Task: estimate the PBE+D3(BJ) result for an I-on-S substitution (I_{S}) (site 3 of 3) in Sn2S3Se in P3m1 (1 in 12).
Answer: lattice constant a 3.740 Å, lattice constant c 12.09 Å, mean distance from the doped site to its 3 nearest neighbours 3.025 Å and change in volume per atom 4.934 %

Q: What does DFT-PBEsol give for O substituting for N in Re2N in P63/mmc (1 in 8)?
A: The lattice constant a is 2.826 Å, the lattice constant c is 9.924 Å, the mean distance from the doped site to its 6 nearest neighbours is 2.249 Å and the change in volume per atom is 0.877 %.

Q: What does DFT-PBE give for a Fe-on-B substitution (Fe_{B}) in In2BPAs2 in I-4m2 (1 in 5)?
A: The lattice constant a is 3.969 Å, the lattice constant c is 17.54 Å, the mean distance from the doped site to its 4 nearest neighbours is 2.482 Å and the change in volume per atom is 1.653 %.

Q: What does DFT-PBE give for a free-standing 2D crystal of PtSnSe4?
A: The lattice constant a is 3.809 Å, the lattice constant b is 6.581 Å, the mean distance to the nearest neighbour is 2.570 Å, the height between the outermost atoms is 3.018 Å and the mean distance from Se to its 3 nearest neighbours is 2.634 Å.

Task: estimate the DFT-PBEsol result for a Sr-on-Lu substitution (Sr_{Lu}) in LuH3O3 in P63 (1 in 4).
Answer: lattice constant a 6.223 Å, lattice constant c 3.500 Å, mean distance from the doped site to its 15 nearest neighbours 2.641 Å and change in volume per atom 4.775 %

Q: What does PBE+D3(BJ) give for TiZr3SSe7 in P3m1?
A: The lattice constant a is 3.665 Å and the lattice constant c is 23.75 Å.

Q: What does rev-vdW-DF2 give for Al2B3N5 in Cm?
A: The lattice constant a is 5.712 Å, the lattice constant b is 2.669 Å, the lattice constant c is 11.58 Å and the β of the conventional cell is 91.48 °.

Task: estimate the DFT-PBEsol result for Na2MoO4 (sodium molybdate) in Fd-3m.
Answer: lattice constant a 9.090 Å, density 3.643 g/cm³, mean distance to the nearest neighbour 1.951 Å and mean distance from Mo to its 4 nearest neighbours 1.776 Å
When it is measured, a = 9.109 Å (298 K, time-of-flight neutron powder diffraction) and the density is 3.6 g/cm³ (cubic, H1_1 type).

Task: estimate the DFT-PBE result for zinc-blende gallium phosphide.
Answer: lattice constant a 5.504 Å, density 4.012 g/cm³, mean distance to the nearest neighbour 2.383 Å and mean distance from P to its 4 nearest neighbours 2.383 Å
In the lab, GaP (F-43m) shows a = 5.45 Å (zincblende, table headed low temperature) and a density of 4.13 g/cm³ (theoretical density).

Q: What does PBE+D3(BJ) give for Pt3Se4Te2 in P3m1?
A: The lattice constant a is 3.876 Å, the lattice constant c is 14.62 Å, the density is 10.09 g/cm³, the mean distance to the nearest neighbour is 2.583 Å and the mean spacing of the layers is 14.62 Å.

Q: What does DFT-PBEsol give for a N-on-O substitution (N_{O}) in tetragonal rutile tin dioxide (1 in 16)?
A: The lattice constant a is 4.789 Å, the lattice constant c is 3.220 Å, the mean distance from the doped site to its 3 nearest neighbours is 2.109 Å and the change in volume per atom is 1.075 %.

Q: What does DFT-PBE give for PdNiSi2 in Pmn21?
A: The lattice constant a is 3.411 Å, the lattice constant b is 5.430 Å, the lattice constant c is 5.922 Å, the density is 6.699 g/cm³, the mean distance to the nearest neighbour is 2.358 Å and the shortest distance between two atoms is 2.357 Å.

Q: What does DFT-r2SCAN give for a Se-on-As substitution (Se_{As}) in Y2Ca2CAs2 in P-6m2 (12.5% Se)?
A: The lattice constant a is 4.187 Å, the lattice constant c is 11.96 Å, the mean distance from the doped site to its 6 nearest neighbours is 3.008 Å and the change in volume per atom is 0.058 %.

Q: What does DFT-r2SCAN give for a Hf-on-In substitution (Hf_{In}) (site 2 of 2) in GaIn2Sb3 in P3m1 (1 in 8)?
A: The lattice constant a is 4.538 Å, the lattice constant c is 11.17 Å, the mean distance from the doped site to its 4 nearest neighbours is 2.786 Å and the change in volume per atom is -0.110 %.

Task: estimate the DFT-PBEsol result for Cu2LaGe2 in I4/mmm.
Answer: lattice constant a 4.170 Å and lattice constant c 10.07 Å
When Cu2LaGe2 (I4/mmm) is measured, a = 4.265, c = 10.17 Å (CeAl2Ga2 type).

Q: What does PBE+D3(BJ) give for Al substituting for W (site 2 of 2) in W2MoVS8 in Pmm2 (1 in 4)?
A: The lattice constant a is 3.173 Å, the lattice constant b is 11.90 Å, the lattice constant c is 5.486 Å, the mean distance from the doped site to its 6 nearest neighbours is 2.402 Å and the change in volume per atom is 1.129 %.

Q: What does DFT-PBEsol give for PbGaY in P-62m?
A: The lattice constant a is 7.666 Å, the lattice constant c is 4.232 Å, the density is 8.460 g/cm³, the mean distance to the nearest neighbour is 2.860 Å and the shortest distance between two atoms is 2.796 Å.

Q: What does PBE+D3(BJ) give for PtSSe in P3m1?
A: The lattice constant a is 3.675 Å and the lattice constant c is 18.97 Å.

Task: estimate the DFT-PBEsol result for a Se-on-Sb substitution (Se_{Sb}) in Al6As2PSb3 in P31m (5.56% Se).
Answer: lattice constant a 7.189 Å, lattice constant c 6.796 Å, mean distance from the doped site to its 4 nearest neighbours 2.568 Å and change in volume per atom -0.252 %

Task: estimate the DFT-r2SCAN result for rooseveltite (bismuth arsenate).
Answer: lattice constant a 6.761 Å, lattice constant b 7.205 Å and lattice constant c 8.313 Å
As measured, it has b = 7.159 Å (on the paper's own axes).

Task: estimate the r2SCAN+D3(BJ) result for Sn3S2Se4 in P-3m1.
Answer: lattice constant a 3.772 Å and lattice constant c 18.46 Å

Q: What does DFT-PBEsol give for hcp cadmium in P63/mmc?
A: The lattice constant a is 2.933 Å, the lattice constant c is 5.721 Å, the density is 8.757 g/cm³, the mean distance to the nearest neighbour is 2.933 Å and the shortest distance between two atoms is 2.933 Å.
As measured, it has a = 2.97 Å (hcp) and a density of 8.65 g/cm³ (distorted hexagonal).

Q: What does DFT-PBE give for a Cd-on-Li substitution (Cd_{Li}) (site 2 of 2) in NbTaLi2O6 in R3 (1 in 8)?
A: The lattice constant a is 5.264 Å, the lattice constant c is 13.95 Å, the mean distance from the doped site to its 6 nearest neighbours is 2.362 Å and the change in volume per atom is 2.770 %.

Task: estimate the r2SCAN+D3(BJ) result for CdTeMoO6 in P-421m.
Answer: lattice constant a 5.266 Å, lattice constant c 9.010 Å, density 5.741 g/cm³, mean distance to the nearest neighbour 1.864 Å and mean spacing of the layers 9.010 Å
Measurements on CdTeMoO6 (P-421m) find a = 5.284, c = 9.059 Å (powder X-ray diffraction) and a density of 5.682 g/cm³ (tetragonal, X-ray density from lattice parameters).